Crystal; Space group; System; Method; Result; experimental value
GaBP₂; P4̄m2; -; PET-OMat-S (machine-learned potential); "c44 92.28 GPa; Poisson's ratio (Hill) 0.221; Vickers hardness predicted by an empirical model 11.43 GPa; longitudinal wave velocity of the polycrystalline aggregate 7.537 km s⁻¹; transverse elastic wave velocity in the polycrystal 4.513 km s⁻¹; Debye temperature Θ_D from the average sound velocity 591.0 K"; -
NaO₄Re; I4₁/a; -; PET-OMAD-S (machine-learned potential); "c44 12.64 GPa; Poisson's ratio (Hill) 0.302; longitudinal wave velocity of the polycrystalline aggregate 2.869 km s⁻¹; transverse elastic wave velocity in the polycrystal 1.528 km s⁻¹; Debye temperature Θ_D from the average sound velocity 210.9 K"; -
laurite (ruthenium(IV) sulfide); -; -; GGA-PBEsol; "c44 104.3 GPa; Poisson's ratio (Hill) 0.226; longitudinal wave velocity of the polycrystalline aggregate 7.693 km s⁻¹; transverse elastic wave velocity in the polycrystal 4.579 km s⁻¹; Debye temperature Θ_D from the average sound velocity 619.2 K"; -
InBP₂; R3m; -; PET-OMAD-S (machine-learned potential); "c44 45.21 GPa; Poisson's ratio (Hill) 0.283; Vickers hardness predicted by an empirical model 6.707 GPa; longitudinal wave velocity of the polycrystalline aggregate 5.784 km s⁻¹; transverse elastic wave velocity in the polycrystal 3.180 km s⁻¹; Debye temperature Θ_D from the average sound velocity 404.7 K"; -
Pt (platinum); Fm3̄m; -; GGA-PBEsol; "c44 78.88 GPa; intraband plasma frequency ω_p (isotropic average) 8.898 eV; ρ_0λ averaged over transport directions 3.458 10⁻¹⁶ Ω m²; Poisson's ratio (Hill) 0.392; longitudinal wave velocity of the polycrystalline aggregate 4.187 km s⁻¹; transverse elastic wave velocity in the polycrystal 1.764 km s⁻¹"; C44 = 76.5 GPa (single crystal, 300 K), plasma energy = 5.1 eV, Poisson's ratio = 0.39 (298 K), longitudinal speed of sound = 3.96 km/s (298 K), transverse speed of sound = 1.76 km/s
HgMgBi; P4/nmm; -; SevenNet-0 (machine-learned potential); "c44 3.56 GPa; Poisson's ratio (Hill) 0.432; longitudinal wave velocity of the polycrystalline aggregate 2.227 km s⁻¹; transverse elastic wave velocity in the polycrystal 0.771 km s⁻¹; Debye temperature Θ_D from the average sound velocity 87.42 K"; -
scheelite strontium tungsten oxide; I4₁/a; -; PET-OMAD-S (machine-learned potential); "c44 29.81 GPa; Poisson's ratio (Hill) 0.310; longitudinal wave velocity of the polycrystalline aggregate 4.136 km s⁻¹; transverse elastic wave velocity in the polycrystal 2.168 km s⁻¹; Debye temperature Θ_D from the average sound velocity 296.6 K"; -
AlB₂ (aluminium diboride); P6/mmm; -; PET-OMAD-S (machine-learned potential); "c44 26.81 GPa; ω_max(Γ) of the simulation cell 937.7 cm⁻¹; Poisson's ratio (Hill) 0.262"; -
MoZrTiN3; I4mm; -; PET-OMAD-S (machine-learned potential); "c44 38.65 GPa; Poisson's ratio (Hill) 0.336; longitudinal wave velocity of the polycrystalline aggregate 7.059 km s⁻¹; transverse elastic wave velocity in the polycrystal 3.510 km s⁻¹; Debye temperature Θ_D from the average sound velocity 537.2 K"; -
rock-salt calcium monosulfide; -; -; GGA-PBEsol; "c44 33.95 GPa; Poisson's ratio (Hill) 0.222; longitudinal wave velocity of the polycrystalline aggregate 6.632 km s⁻¹; transverse elastic wave velocity in the polycrystal 3.963 km s⁻¹; Debye temperature Θ_D from the average sound velocity 463.7 K"; -
SiTaC₂; R3̄m; -; PET-MAD-S 1.6 (machine-learned potential); "c44 111.3 GPa; Poisson's ratio (Hill) 0.283; longitudinal wave velocity of the polycrystalline aggregate 6.686 km s⁻¹; transverse elastic wave velocity in the polycrystal 3.680 km s⁻¹; Debye temperature Θ_D from the average sound velocity 569.7 K"; -
ScCd; Pm-3m; on the lattice of AgCd; LDA; "c44 99.66 GPa; Poisson's ratio (Hill) 0.367"; -